crystal  space group  case  theory  remark  result  measured
CuS  C2/m  -  DFT (PBEsol)  -  density of states within about 0.2 eV of the Fermi level 0.396 states/eV per atom; mean Fermi velocity 4.911 10⁵ m/s  -
Ti2SnN  P63/mmc  +1% biaxial strain in the (0001) plane  AM05  -  density of states within about 0.2 eV of the Fermi level 0.717 states/eV per atom  -
IrO2  P42/mnm  +4.5% shear strain between [110] and [001]  r2SCAN+rVV10  -  density of states within about 0.2 eV of the Fermi level 0.468 states/eV per atom; energy relative to the unstrained cell 7.700 meV/atom; shear stress 5.197 GPa  -
cubic Mn-Cu-Pb compound Mn2CuPb  F-43m  -  DFT (PBEsol)  -  density of states within about 0.2 eV of the Fermi level 0.527 states/eV per atom; mean Fermi velocity 3.177 10⁵ m/s; spin polarisation near the Fermi level 26.67 %; largest spin moment on one atom 3.417 μB  -
orthorhombic Mo-Pt-Ga compound MoPtGa  Cmmm  -  HISS+SOC  -  density of states within about 0.2 eV of the Fermi level 0.377 states/eV per atom  -
rhombohedral Zr2Hf2C3O  R-3m  pressurized to 15 GPa  SOGGA11  -  density of states within about 0.2 eV of the Fermi level 0.274 states/eV per atom  -
rhombohedral W-Al compound WAl5  R32  under biaxial strain of +2% in the (10-10) plane  hybrid DFT (HSE06)  -  density of states within about 0.2 eV of the Fermi level 0.260 states/eV per atom; energy relative to the unstrained cell 11.11 meV/atom; mean in-plane stress, positive in tension 5.795 GPa  -
orthorhombic Cr2HgN (chromium mercury nitride)  Pmmn  -  hybrid DFT (HSE06)  -  density of states within about 0.2 eV of the Fermi level 0.192 states/eV per atom; spin polarisation near the Fermi level 12.70 %; largest spin moment on one atom 2.850 μB  -
tetragonal WFe3Si2 (tungsten iron silicide)  P4/mmm  pressurized to 6 GPa  SCAN+rVV10  -  density of states within about 0.2 eV of the Fermi level 0.356 states/eV per atom  -
orthorhombic Ge5Si4C  Imm2  +3% (001) biaxial strain, out-of-plane dimension fixed  GFN1-xTB (tight binding)  -  density of states within about 0.2 eV of the Fermi level 0.060 states/eV per atom  -
SnVMoS6  P3m1  at 4 GPa  TASK  -  density of states within about 0.2 eV of the Fermi level 0.257 states/eV per atom; spin polarisation near the Fermi level 55.50 %; largest spin moment on one atom 1.440 μB  -
monoclinic Zr2Al2C3 (zirconium aluminum carbide)  C2/m  -  WC  -  density of states within about 0.2 eV of the Fermi level 0.327 states/eV per atom  -
hexagonal MnCaPH  P6_3mc  -  DFT (r2SCAN)  not the ground state  density of states within about 0.2 eV of the Fermi level 0.382 states/eV per atom; spin polarisation near the Fermi level -48.48 %; largest spin moment on one atom 3.136 μB  -
rhombohedral Ba-Li-Ga compound BaLi2Ga  R-3m  -  vdW-DF-C09  -  density of states within about 0.2 eV of the Fermi level 0.754 states/eV per atom; mean Fermi velocity 3.832 10⁵ m/s; shear modulus (Hill average) 9.94 GPa; Young's modulus (Hill average) 25.96 GPa; elastic constant C11 49.39 GPa; elastic constant C12 15.54 GPa  -
tetragonal Ca2FePbO6 (calcium iron lead oxide)  I4/m  -  DFT (r2SCAN)  not the ground state  density of states within about 0.2 eV of the Fermi level 0.034 states/eV per atom; spin polarisation near the Fermi level 11.75 %; largest spin moment on one atom 3.315 μB  -
orthorhombic NbV2Ge6 (niobium vanadium germanide)  C222  -  revTPSS  -  density of states within about 0.2 eV of the Fermi level 0.551 states/eV per atom  -
rhombohedral BaLa2FeO6 (barium lanthanum iron oxide)  R-3  lattice parameters set to BaSc2FeO6 values  DFT (PBEsol)  -  density of states within about 0.2 eV of the Fermi level 0.509 states/eV per atom; spin polarisation near the Fermi level -100 %; largest spin moment on one atom 1.698 μB  -
V5Al  C2/m  on the lattice of Cr5Al  rev-vdW-DF2  -  density of states within about 0.2 eV of the Fermi level 1.306 states/eV per atom  -
Cu3TeO3F3  R3  -  r2SCAN+rVV10  -  density of states within about 0.2 eV of the Fermi level 0.459 states/eV per atom; spin polarisation near the Fermi level -99.80 %; largest spin moment on one atom 0.639 μB  -
monoclinic Mo-V compound Mo5V  C2/m  -  DFT (LDA)  -  density of states within about 0.2 eV of the Fermi level 0.554 states/eV per atom  -
rutile TaO2  -  +2.25% uniaxial deformation along [100]  v2-sregTM  -  density of states within about 0.2 eV of the Fermi level 0.373 states/eV per atom  -
Zr6C  P-31m  -  DFT (PBEsol)  -  density of states within about 0.2 eV of the Fermi level 0.967 states/eV per atom; shear modulus (Hill average) 48.11 GPa; Young's modulus (Hill average) 125.5 GPa; elastic constant C11 178.0 GPa; elastic constant C12 69.37 GPa; elastic constant C13 73.07 GPa  -
VWB4  Pmmm  +2% uniaxial strain along [100], other dimensions held  HISS+SOC  -  density of states within about 0.2 eV of the Fermi level 0.283 states/eV per atom; energy relative to the unstrained cell 6.978 meV/atom; uniaxial stress, positive in tension 13.45 GPa  -
trigonal Ni-Cu-Al compound NiCuAl4  P3m1  -3% (10-10) biaxial strain, out-of-plane dimension fixed  optB88-vdW  -  density of states within about 0.2 eV of the Fermi level 0.320 states/eV per atom  -
Lu5SbBi4  I4/m  -  hybrid DFT (HSE06)  -  density of states within about 0.2 eV of the Fermi level 0.099 states/eV per atom  -
hexagonal CrRhAs (chromium rhodium arsenide)  P-62m  two-up, one-down spin sequence  DFT (r2SCAN)  -  density of states within about 0.2 eV of the Fermi level 0.494 states/eV per atom; spin polarisation near the Fermi level -5.14 %; largest spin moment on one atom 3.354 μB; energy relative to the parallel start 37.36 meV per Cr atom  CrRhAs (P-62m): ordered moment = 2.21 μB (for Cr, 3.5 K, neutron powder diffraction)
fcc Ag  -  -  AM05  -  density of states within about 0.2 eV of the Fermi level 0.263 states/eV per atom; mean Fermi velocity 14.18 10⁵ m/s  -
cubic YB6 (yttrium boride)  Pm-3m  -  mBEEF  -  density of states within about 0.2 eV of the Fermi level 0.117 states/eV per atom  -
tetragonal Mo2Ni2Si3Ge  P4mm  -  vdW-DF-cx  -  density of states within about 0.2 eV of the Fermi level 0.736 states/eV per atom  -
Zn7Cu  Fmmm  -3% biaxial strain in the (010) plane  DFT (r2SCAN)  doubtful: the k-mesh, or the interpolation on it, may be too coarse  density of states within about 0.2 eV of the Fermi level 0.272 states/eV per atom  -
Fe2CoCuB4  Imm2  -2.4% uniaxial strain along [100], other dimensions held  DFT (r2SCAN)  -  density of states within about 0.2 eV of the Fermi level 0.410 states/eV per atom; spin polarisation near the Fermi level -24.66 %; largest spin moment on one atom 1.197 μB  -
monoclinic W2NbS3Te3  Cm  under biaxial strain of -1.2% in the (100) plane  r2SCAN+D3(BJ)  -  density of states within about 0.2 eV of the Fermi level 0.396 states/eV per atom; energy relative to the unstrained cell 2.219 meV/atom; mean in-plane stress, positive in tension -1.285 GPa  -